compound; space group; system; expt.; theory; result
KSrIrWO₆; F4̄3m; -; -; r2SCAN+U; magnetization M 0.00 Bohr magnetons per atom
Ti₆Ru₃Os₃AsP₅; P31m; -; -; DFT-r2SCAN; cell volume per atom 14.0 Å³ per atom
epsilon-Lu₂S₃; -; -; -; DFT-r2SCAN; heat of formation -2.31 eV/atom
Hg₂SiSe₄; I4₁/a; -; -; r2SCAN+rVV10; "density ρ 5.81 g/cm3; decomposition energy (negative if stable) 84 meV/atom; cohesive energy 2.73 eV/atom"
ZnGa₂SiAs₄; I4̄2m; -; -; r2SCANh, of the electrons alone, at long wavelengths; "birefringence magnitude 0.014; refraction index 3.235"
zinc-blende GaAs; F-43m; -; formation enthalpy -0.368 eV/atom (298 K); DFT-HSE06; heat of formation -0.45 eV/atom
Se2S; C2; temperature: 600, bands: hse06, carriers: electrons, doping: 19; -; phonons at Γ and the response to a field (r2SCAN+rVV10); "static dielectric constant ε_s (AMSET input) 8.9; ħω_po 21 meV"
LiZr3TaN6; Fdd2; (103) surface; -; DFT-r2SCAN; surface energy per unit area 1.18 J/m²
Ga₂MoO₆; P4₂/mnm; -; -; DFT-r2SCAN; electronic part of the relative permittivity at the r²SCAN level 5.99
SiO₂; C2/c; -; "SiO2 (P42/mnm): optical gap 8.75 eV (single crystal, 290 K, optical absorption threshold); SiO2 (hexagonal quartz-like): density 2.65 g/cm³"; PBE0; "computed minimum vertical gap between the valence and conduction bands 8.51 eV; density ρ 2.93 g/cm3; decomposition energy (negative if stable) 53 meV/atom"
K₇CN₂; C2/m; -; -; DFT-PBEsol; magnetization M 0.00 Bohr magnetons per atom
CuBSeS; Cc; -; -; DFT-r2SCAN; cell volume per atom 15.4 Å³ per atom